{"formula": "Pb3SnS4", "sg": "Pm-3m, No. 221", "xc": "GGA-PBEsol", "a-axis length [Å]": 5.867, "ρ_calc [g/cc]": 7.142, "average nearest-neighbor distance ⟨dNN⟩ [Å]": 2.933}
{"formula": "BaPdCl6", "sg": "R-3m", "xc": "r2SCAN+D3(BJ)", "remark": "doubtful", "a-axis length [Å]": 9.335}
{"formula": "Ti3NbZn8", "sg": "P3m1, No. 156", "xc": "r2SCAN meta-GGA", "a-axis length [Å]": 5.040, "lattice parameter c [Å]": 8.083, "ρ_calc [g/cc]": 7.094, "average nearest-neighbor distance ⟨dNN⟩ [Å]": 2.612}
{"formula": "SrLa2SnO6", "sg": "R3, No. 146", "case": "R3-ordered, unlike-pair fraction 71%", "xc": "HSE06 hybrid DFT", "remark": "doubtful: a label or description may not fit the structure that was computed", "a-axis length [Å]": 5.987, "lattice parameter c [Å]": 15.25, "ρ_calc [g/cc]": 6.107, "average nearest-neighbor distance ⟨dNN⟩ [Å]": 2.180}
{"formula": "NiVO4", "sg": "P2/c, No. 13", "case": "at 1.5 GPa", "xc": "r2SCAN meta-GGA", "a-axis length [Å]": 4.298, "cell parameter along the b axis [Å]": 5.362, "lattice parameter c [Å]": 4.784, "ρ_calc [g/cc]": 5.232, "average nearest-neighbor distance ⟨dNN⟩ [Å]": 1.823, "distance from oxygen to the closest atom in its first coordination shell [Å]": 1.779}
{"formula": "Ta2IrNi8", "sg": "C2/m, No. 12", "case": "+0.75% isotropic strain within the (001) plane", "xc": "r2SCAN meta-GGA", "a-axis length [Å]": 13.32, "cell parameter along the b axis [Å]": 3.664, "lattice parameter c [Å]": 5.617, "ρ_calc [g/cc]": 12.77, "average nearest-neighbor distance ⟨dNN⟩ [Å]": 2.491, "distance from nickel to the closest atom in its first coordination shell [Å]": 2.456}
{"formula": "IrSn4", "sg": "Ccce", "case": "-2% uniaxial strain along [001]", "xc": "r2SCAN meta-GGA", "a-axis length [Å]": 6.376, "cell parameter along the b axis [Å]": 11.69, "lattice parameter c [Å]": 6.178, "ρ_calc [g/cc]": 9.619, "average nearest-neighbor distance ⟨dNN⟩ [Å]": 2.750, "distance from iridium to the closest atom in its first coordination shell [Å]": 2.750}
{"formula": "Bi2Sn3Sb6", "sg": "R3m, No. 160", "xc": "r2SCAN meta-GGA", "a-axis length [Å]": 4.412, "lattice parameter c [Å]": 60.69, "ρ_calc [g/cc]": 7.327, "average nearest-neighbor distance ⟨dNN⟩ [Å]": 3.011, "distance from bismuth to the closest atom in its first coordination shell [Å]": 3.026, "maximum first-shell bond length around bismuth [Å]": 3.428}
{"formula": "Mn3CuAl4", "sg": "Pmmm, No. 47", "xc": "GGA-PBEsol", "a-axis length [Å]": 2.849, "cell parameter along the b axis [Å]": 4.176, "lattice parameter c [Å]": 8.367, "ρ_calc [g/cc]": 5.609, "average nearest-neighbor distance ⟨dNN⟩ [Å]": 2.521}
{"formula": "InNbO4", "sg": "P2/c", "xc": "r2SCAN meta-GGA", "a-axis length [Å]": 4.862, "cell parameter along the b axis [Å]": 5.803, "lattice parameter c [Å]": 5.158, "ρ_calc [g/cc]": 6.202, "average nearest-neighbor distance ⟨dNN⟩ [Å]": 1.955, "angle β between the conventional lattice vectors a and c [°]": 91.03, "measured": "a = 4.836, b = 5.771, c = 5.144 Å (powder X-ray diffraction, on the paper's own axes)"}
{"formula": "HfTe2", "sg": "P63mc, No. 186", "case": "+0.8% isotropic strain within the (0001) plane", "xc": "r2SCAN+D3(BJ)", "a-axis length [Å]": 4.001, "lattice parameter c [Å]": 13.67, "ρ_calc [g/cc]": 7.597, "average nearest-neighbor distance ⟨dNN⟩ [Å]": 2.884, "distance from hafnium to the closest atom in its first coordination shell [Å]": 2.882, "maximum first-shell bond length around hafnium [Å]": 2.887}
{"formula": "TiSn3S8", "sg": "R-3m, No. 166", "case": "+2% isotropic strain within the (11-20) plane", "xc": "r2SCAN meta-GGA", "a-axis length [Å]": 7.464, "lattice parameter c [Å]": 17.84, "ρ_calc [g/cc]": 3.882, "average nearest-neighbor distance ⟨dNN⟩ [Å]": 2.521, "distance from titanium to the closest atom in its first coordination shell [Å]": 2.481, "maximum first-shell bond length around titanium [Å]": 2.491}
{"formula": "Tm2PdPtSb2", "sg": "P-4m2, No. 115", "xc": "GGA-PBEsol", "a-axis length [Å]": 4.608, "lattice parameter c [Å]": 6.520, "ρ_calc [g/cc]": 10.59, "average nearest-neighbor distance ⟨dNN⟩ [Å]": 2.820}
{"formula": "ordered Mg0.2Hg0.8S", "sg": "P3m1, No. 156", "case": "-2% axial strain in the [1-100] direction", "xc": "r2SCAN meta-GGA", "a-axis length [Å]": 4.115, "lattice parameter c [Å]": 34.02, "ρ_calc [g/cc]": 6.474, "average nearest-neighbor distance ⟨dNN⟩ [Å]": 2.531, "distance from magnesium to the closest atom in its first coordination shell [Å]": 2.444, "maximum first-shell bond length around magnesium [Å]": 2.497}
{"formula": "Ag7Cu", "sg": "C2/m, No. 12", "xc": "r2SCAN meta-GGA", "a-axis length [Å]": 9.616, "cell parameter along the b axis [Å]": 2.859, "lattice parameter c [Å]": 9.878, "ρ_calc [g/cc]": 10.24, "average nearest-neighbor distance ⟨dNN⟩ [Å]": 2.777, "angle β between the conventional lattice vectors a and c [°]": 102.1}
{"formula": "Pd4Ni4Pt", "sg": "I4/mmm, No. 139", "xc": "r2SCAN meta-GGA", "a-axis length [Å]": 8.073, "lattice parameter c [Å]": 3.654, "ρ_calc [g/cc]": 11.93, "average nearest-neighbor distance ⟨dNN⟩ [Å]": 2.610}
{"formula": "CaNiO3", "sg": "P63mc, No. 186", "xc": "HSE06 hybrid DFT", "a-axis length [Å]": 5.233, "lattice parameter c [Å]": 4.781, "ρ_calc [g/cc]": 4.298, "average nearest-neighbor distance ⟨dNN⟩ [Å]": 1.938}
{"formula": "ScGa2YN4", "sg": "Pmm2, No. 25", "xc": "HSE06 hybrid DFT", "a-axis length [Å]": 3.393, "cell parameter along the b axis [Å]": 6.813, "lattice parameter c [Å]": 4.742, "ρ_calc [g/cc]": 4.989, "average nearest-neighbor distance ⟨dNN⟩ [Å]": 2.036}
{"formula": "D8m Mo5Si3", "case": "at 6 GPa", "xc": "r2SCAN meta-GGA", "a-axis length [Å]": 9.584, "lattice parameter c [Å]": 4.854, "ρ_calc [g/cc]": 8.403, "average nearest-neighbor distance ⟨dNN⟩ [Å]": 2.488, "distance from silicon to the closest atom in its first coordination shell [Å]": 2.427, "maximum first-shell bond length around silicon [Å]": 2.780, "measured": "Mo5Si3 (W5Si3 type, I4/mcm) at ambient pressure: a = 9.648, c = 4.91 Å; Mo5Si3 (tetragonal, I4/mcm) at ambient pressure: density = 8.24 g/cm³"}
{"formula": "Mg2AgF5", "sg": "Cmcm, No. 63", "xc": "HSE06 hybrid DFT", "a-axis length [Å]": 3.896, "cell parameter along the b axis [Å]": 10.31, "lattice parameter c [Å]": 10.10, "ρ_calc [g/cc]": 4.114, "average nearest-neighbor distance ⟨dNN⟩ [Å]": 2.040}
{"formula": "HfTi2Cr2N5", "sg": "R3m, No. 160", "case": "-3.6% isotropic strain within the (10-10) plane", "xc": "r2SCAN meta-GGA", "a-axis length [Å]": 3.068, "lattice parameter c [Å]": 34.98, "ρ_calc [g/cc]": 8.078, "average nearest-neighbor distance ⟨dNN⟩ [Å]": 2.063, "distance from chromium to the closest atom in its first coordination shell [Å]": 2.021, "maximum first-shell bond length around chromium [Å]": 2.124}
{"formula": "Al3P2As", "sg": "P3m1, No. 156", "xc": "GGA-PBEsol", "a-axis length [Å]": 3.917, "lattice parameter c [Å]": 9.597, "ρ_calc [g/cc]": 2.836, "average nearest-neighbor distance ⟨dNN⟩ [Å]": 2.382, "distance from aluminum to the closest atom in its first coordination shell [Å]": 2.369, "maximum first-shell bond length around aluminum [Å]": 2.454}
{"formula": "Si3Bi4", "sg": "P-43m, No. 215", "case": "at 2 GPa", "xc": "r2SCAN meta-GGA", "a-axis length [Å]": 5.944, "ρ_calc [g/cc]": 7.276, "average nearest-neighbor distance ⟨dNN⟩ [Å]": 2.697, "⟨dNN⟩ (Si site, 4-fold coordination) [Å]": 2.697}
{"formula": "L12 TiIr3", "sg": "Pm-3m, No. 221", "xc": "r2SCAN meta-GGA", "a-axis length [Å]": 3.851, "ρ_calc [g/cc]": 18.16, "average nearest-neighbor distance ⟨dNN⟩ [Å]": 2.723, "distance from iridium to the closest atom in its first coordination shell [Å]": 2.723, "maximum first-shell bond length around iridium [Å]": 2.723, "measured": "a = 3.847 Å (L1_2)"}